{"compound": "AlRh3La2", "space_group": "R-3m", "method": "r2SCAN meta-GGA", "formation energy [eV/atom]": -0.89}
{"compound": "SrSi4O9", "space_group": "C2", "method": "r2SCAN meta-GGA", "formation energy [eV/atom]": -3.06}
{"compound": "MgPd2Pb", "space_group": "Fm-3m", "method": "r2SCAN meta-GGA", "formation energy [eV/atom]": -0.47}
{"compound": "löllingite (FeAs2)", "expt.": "formation enthalpy = -44 kJ/mol (orthorhombic)", "method": "r²SCAN+rVV10", "formation energy [eV/atom]": -0.18}
{"compound": "Gd4PbSe3", "space_group": "R-3m", "method": "r²SCAN+rVV10", "formation energy [eV/atom]": -1.70}
{"compound": "TaTiRbO5", "space_group": "Pnma", "method": "HSE06 hybrid DFT", "formation energy [eV/atom]": -2.88}
{"compound": "ScTlO2", "space_group": "R-3m", "method": "r²SCAN+rVV10", "formation energy [eV/atom]": -2.61}
{"compound": "InCaP12ON21", "space_group": "P21/m", "method": "r²SCAN+rVV10", "formation energy [eV/atom]": -0.73}
{"compound": "AlVFe2", "space_group": "P-3m1", "method": "r2SCAN meta-GGA", "formation energy [eV/atom]": -0.23}
{"compound": "SnInScHgS6", "space_group": "I41md", "method": "r²SCAN+rVV10", "formation energy [eV/atom]": -0.92}
{"compound": "SbSiAs4Te3", "space_group": "P-3", "method": "r2SCAN meta-GGA", "formation energy [eV/atom]": -0.08}
{"compound": "RuZn16Si15N32", "space_group": "P1", "method": "r²SCANh", "formation energy [eV/atom]": -0.90}
{"compound": "RuPdO4", "space_group": "Cmmm", "method": "r2SCAN meta-GGA", "formation energy [eV/atom]": -0.84}
{"compound": "Ta4Ag2O11", "space_group": "R-3c", "method": "r²SCANh", "formation energy [eV/atom]": -2.62}
{"compound": "Nb3CsO8", "space_group": "P-1", "method": "HSE06 hybrid DFT", "formation energy [eV/atom]": -2.71}
{"compound": "Co2Mo3AsN", "space_group": "Fd-3m", "method": "r2SCAN meta-GGA", "formation energy [eV/atom]": -0.25}
{"compound": "Zr2Y2O6ClF", "space_group": "R-3m", "method": "r²SCAN+rVV10", "formation energy [eV/atom]": -3.77}
{"compound": "VAlZn2N4", "space_group": "I-4", "method": "r2SCAN meta-GGA", "formation energy [eV/atom]": -0.85}
{"compound": "Ta7Ag8PoF48", "space_group": "Cmmm", "method": "r2SCAN meta-GGA", "formation energy [eV/atom]": -2.84}
{"compound": "AlMgNaB26C6N20", "space_group": "P3", "method": "r2SCAN meta-GGA", "formation energy [eV/atom]": -0.97}
{"compound": "VTiO4", "space_group": "Pmma", "method": "r²SCAN+rVV10", "formation energy [eV/atom]": -2.99}
{"compound": "Ca2BaH6", "space_group": "P-62m", "method": "r2SCAN meta-GGA", "formation energy [eV/atom]": -0.61}
{"compound": "TaTi3O2", "space_group": "Cmcm", "method": "r2SCAN meta-GGA", "formation energy [eV/atom]": -1.78}
{"compound": "Ni2ZnGe", "space_group": "Fm-3m", "method": "DFT (PBEsol)", "formation energy [eV/atom]": -0.28}
{"compound": "Cd2NF", "space_group": "I-42d", "method": "HSE06+D3", "formation energy [eV/atom]": -0.44}
{"compound": "Al5BeMgAg5Te12", "space_group": "P1", "method": "HSEsol", "formation energy [eV/atom]": -0.50}
{"compound": "ReAs", "space_group": "P213", "method": "r2SCAN meta-GGA", "formation energy [eV/atom]": 0.20}
{"compound": "NiBe3", "space_group": "Immm", "method": "r2SCAN meta-GGA", "formation energy [eV/atom]": -0.29}
{"compound": "CaY6Mn5O18", "space_group": "P21", "method": "r²SCAN+U", "formation energy [eV/atom]": -3.08}
{"compound": "orthorhombic Bi2Se3", "space_group": "Pnma", "expt.": "Bi2Se3 (R-3m): formation enthalpy = -139.95 kJ/mol", "method": "r²SCAN+D4", "formation energy [eV/atom]": -0.43}
{"compound": "Ba3SbBO3", "space_group": "P63/mmc", "method": "HSEsol", "formation energy [eV/atom]": -2.47}
{"compound": "wurtzite GaN", "expt.": "formation enthalpy = -160 kJ/mol (298 K, thermochemical tables)", "method": "r2SCAN meta-GGA", "formation energy [eV/atom]": -0.63}